First-principles data

formula; space group; system; functional; calculated bandgap [eV]; experiment
C4 F6; R-3m; at 4.5 GPa; r²SCAN+D3(BJ); 6.2; -
Pd1 S2; Pnnm; +1.2% biaxial strain in the (100) plane; PBEsol+DMFT; 0.0; unstrained Pd1 S2 (Pbca): band gap 0.7 eV
Nb1 Zn2; I4/mmm; -; MS-PBEl; 0.0; -
Li1 Nb3 O8; P2_1/c; -; DD-r²SCANH; 5.2; band gap 3.89 eV (powder, optical absorption edge)
Ca1 Cu2 O3; Pmmn; -1.5% uniaxial strain along [100]; optB88-vdW; 0.0; -
La3 Sr1 Te4; Cmmm; -; AM05; 0.0; -
CrVO4-type AlPO4; -; -; r2SCAN meta-GGA; 6.2; AlPO4 (phase not stated): optical gap 8.1 eV
Ca2 O6 Sn1 Zr1; Pmm2; on the lattice of Pb2ZrSnO6; evGW@r²SCAN; 5.5; -
Al2 As3 B4 N3; Amm2; -; HSE12s+SOC; 0.9; -
Cl1 I1 Sn1; Pnma; -; DD-RSH-CAM; 3.4; -
Al2 Cu1 Ni2 Pt1; Amm2; +1.6% uniaxial strain along [001], other dimensions held; DFT-LDA; 0.0; -
Al4 Cu1 Ru2; R-3m; -; DFT (PBEsol); 0.0; -
ordered ZrPtSn0.25Ge0.25Si0.5; Pm; -1.2% uniaxial strain along [001]; r²SCAN+D3(BJ)-ATM+SOC; 1.1; -
Al2 Co1 Fe2 Ga2; Fmmm; -3% biaxial strain in the (001) plane; HSE06 hybrid DFT; 0.0; -
Mo1 Se2 Sn2 Te4; P3m1; -; HSE06 hybrid DFT; 0.0; -
Ga2AlNAs2; P3m1; -; HSE06 hybrid DFT; 0.0; -
Cu2ZnSi2; C2/m; +2% biaxial strain in the (001) plane, other dimensions held; r²SCAN+D4; 0.0; -
HfZrNb2N4; P3m1; -; mBEEF; 0.0; -
ScAl4N5; Immm; -3.6% biaxial strain in the (001) plane; LAK; 2.0; Sc0.20Al0.80N (wurtzite, P63mc): band gap 5.4 eV (film, optical absorption)
MoO3-II; -; -1% biaxial strain in the (001) plane; M06; 3.9; unstrained MoO3 (α): band gap 3.0 eV (approximate, reported values vary from 2.7 to 3.2 eV)
Ag1 Au1 Ni1 Sn1; P3m1; at 5 GPa; DFT-LDA; 0.0; -
ordered Sc4CNSe1.5S0.5; C2/m; -; r2SCAN meta-GGA; 0.0; -
Mo1 Nb7; I4/mmm; -; PBEsol+DMFT; 0.0; -
Mg2Ti4CN; P-3m1; -3% uniaxial strain along [0001]; SCAN; 0.0; -